DFT results

GGA-PBEsol gives Ba2Mn3As2O2 [I-4m2] ([110] axis strained uniaxially by -2%) a volume of 17.9 Å³ per atom.
SCAN predicts that TiTaVSi6 [P2] ((001) biaxial strain, ε = -3%) has a volume of 13.0 Å³ per atom.
Measurements on NaPt2 (Fd-3m) find a volume of 17.45 Å³/atom (diffraction). PET-OMat-S (machine-learned potential) predicts that C15 NaPt2 has a volume of 18.1 Å³ per atom.
When Ag (P63/mmc) is measured, the volume is 18.04 Å³/atom (diffraction). PW91 predicts that 4H-Ag [P6_3/mmc] (relaxed from P63/mmc) has a volume of 17.7 Å³ per atom.